VHfO4 (R-3m, No. 166) by PBEsol -> formation energy -2.74 eV per atom
NbTiHf2N4 (Pmn2_1, No. 31), (001)-plane biaxial strain: -1% by PBE -> longest distance from Ti to its first shell of neighbours 2.253 Å, strain normal to the (001) plane 0.568 %
thallium arsenic selenide (R3m, No. 160) by GW (G0W0@PBE) -> calculated smallest direct gap 1.228 eV [measured: band gap = 1.3 eV]
Zn2MgO3 (P-3m1, No. 164), (0001)-plane biaxial strain: +1.5% by HSE06@PBE -> calculated smallest direct gap 3.652 eV [measured: Zn2MgO3 (alloy, P63mc): band gap = 3.99 eV (film, optical transmission)]
VTaK2O6 (Amm2, No. 38), (001)-plane biaxial strain: -0.75% by PBEsol (remark: doubtful) -> hole mass (harmonic mean over directions) 1.516 m_e
PtLiO6Cl (P312, No. 149) by PET-OMAD-S (machine-learned potential) -> shear modulus (Hill average) 28.08 GPa, Young's modulus (Hill average) 75.49 GPa, elastic constant C11 271.5 GPa, elastic constant C12 125.6 GPa, elastic constant C13 19.36 GPa, elastic constant C33 67.23 GPa
WCa2TeO8 (I-4, No. 82), -3% equibiaxial strain in (100), other strain components zero by r²SCAN -> hole mass (harmonic mean over directions) 2.637 m_e, mean in-plane stress, positive in tension -6.761 GPa
Ba2OBr2 (Cmmm) by HSE06@PBE -> calculated smallest direct gap 4.768 eV